formula & space group & case & functional & remark & result & measured \\
\hline
Pa2Rh6B & P4/mmm & - & r²SCAN & - & energy of formation -0.94 eV/atom & - \\
Cs$_{2}$Na$_{2}$HfTe$_{4}$ & C222 & - & HSE06 & - & energy of formation -1.14 eV/atom & - \\
La3Fe2Re2O12 & P1 & - & r²SCAN & the magnetic order is undecided & largest atomic moment 3.64 μB; magnetisation 0.24 T; size of the spin polarisation at Fermi level 100 %; lead of parallel spins over the best other order 1.7 meV per magnetic atom & - \\
LiZnF$_{3}$ & Pnma & - & PBEsol & - & net moment 0.00 μB/atom & - \\
Eu2Pt2O7 & Fd-3m & - & r²SCAN+rVV10 & - & energy of formation -1.97 eV/atom & - \\
LiMnFeO$_{3}$ & C222$_{1}$ & - & HSE06 & - & calculated least direct gap 3.02 eV; density 3.91 g/cm³ & - \\
Li$_{2}$SrTiO$_{4}$ & I4mm & - & r²SCANh & - & calculated band gap 3.37 eV & - \\
V$_{2}$B$_{2}$O$_{5}$ & P2$_{1}$ & - & HSE06 & - & band gap by HSE06 3.60 eV & - \\
Mn2Zn2N & I4/mmm & - & PBE & - & energy of formation -0.07 eV/atom & - \\
DyAu2In & Fm-3m & - & PBE & - & volume 21.4 Å³/atom & volume 20.40 Å³/atom (diffraction) \\
SrRh2 & Fd-3m & - & r²SCAN & - & energy of formation -0.28 eV/atom & - \\
K$_{2}$PdP$_{2}$ & Cmcm & - & r²SCAN+rVV10 & - & density 3.18 g/cm³; cohesive energy 3.30 eV/atom & density 3.142 g/cm³ (K2PdAs2 type, X-ray) \\
Li$_{2}$Mo$_{3}$Se$_{4}$ & P1 & - & HSE06 & - & calculated band gap 2.03 eV & - \\
NiMo$_{2}$O$_{6}$ & Pbcn & double counting: following, kelvin: 600 & PBEsol+DMFT at 600 K, paramagnetic & - & gap of the paramagnet by DMFT 0.4 eV; paramagnet's largest lasting local moment along one axis by DMFT 1.8 μB; largest instantaneous local moment along one axis by DMFT 1.89 μB & - \\
ordered Cs$_{0.5}$Li$_{0.5}$F & Fd$\bar{3}$m & - & HSE06 & - & energy of formation -2.79 eV/atom & - \\
U$_{2}$NiSb$_{4}$ & P$\bar{4}$m2 & - & PBE & - & largest atomic moment 2.01 μB; magnetisation 0.00 T; size of the spin polarisation at Fermi level 0.0 %; lead of parallel spins over the best other order -27 meV per magnetic atom & - \\
MgCrNb2O6 & R3 & - & r²SCAN & - & density 5.50 g/cm³; cohesive energy 6.09 eV/atom & - \\
Sn$_{2}$ClF$_{7}$ & P4mm & - & HSE06 & - & calculated least direct gap 3.82 eV & - \\
Lu2Hf2BS3 & P-3m1 & - & PBE & - & bulk modulus 120 GPa & - \\
In$_{2}$TiBr$_{6}$ & Fm$\bar{3}$m & - & PBE & - & volume 32.0 Å³/atom & - \\
CuMo$_{2}$Cl$_{7}$ & P2$_{1}$/m & - & r²SCAN & - & energy of formation -1.06 eV/atom & - \\
Ba$_{2}$Cr(BO$_{3}$)$_{2}$ & C2/m & - & r²SCAN & - & energy of formation -2.79 eV/atom & - \\
La$_{3}$CrAs$_{5}$ & P6$_{3}$/mcm & - & PBE & - & density 6.76 g/cm³; energy above competing phases 51 meV/atom; cohesive energy 4.56 eV/atom; states at Fermi level 0.35 per eV per atom & - \\
LiSiB$_{6}$ & Immm & - & PBE & - & energy of formation -0.16 eV/atom & - \\
Na$_{5}$Mn$_{5}$P$_{4}$N & P$\bar{1}$ & - & r²SCAN & - & density 3.22 g/cm³; energy above competing phases 34 meV/atom; cohesive energy 3.28 eV/atom & - \\
Au$_{2}$ZnAl & P$\bar{3}$m1 & - & PBE & - & energy of formation -0.21 eV/atom & - \\
Tl$_{6}$SnI$_{10}$ & P$\bar{3}$1m & - & r²SCAN+rVV10 & - & energy of formation -0.63 eV/atom & - \\
TiSnF$_{8}$ & Pc & - & r²SCAN+rVV10 & - & calculated band gap 4.81 eV & - \\
Cs$_{2}$FeSiO$_{4}$ & Pc & - & r²SCAN+U & - & energy of formation -2.28 eV/atom & - \\
CrV$_{2}$O$_{4}$ & I4$_{1}$/amd & - & r²SCAN+U & - & largest atomic moment 3.08 μB; magnetisation 1.25 T; lead of parallel spins over the best other order 19 meV per magnetic atom & - \\
Sr$_{2}$ScO$_{4}$ & I4/mmm & - & PBE & - & density 4.40 g/cm³; energy above competing phases 82 meV/atom; cohesive energy 5.60 eV/atom; states at Fermi level 0.76 per eV per atom & - \\
U$_{4}$Ru$_{7}$Sb$_{6}$ & Im$\bar{3}$m & - & PBE & - & net moment 0.00 μB/atom & - \\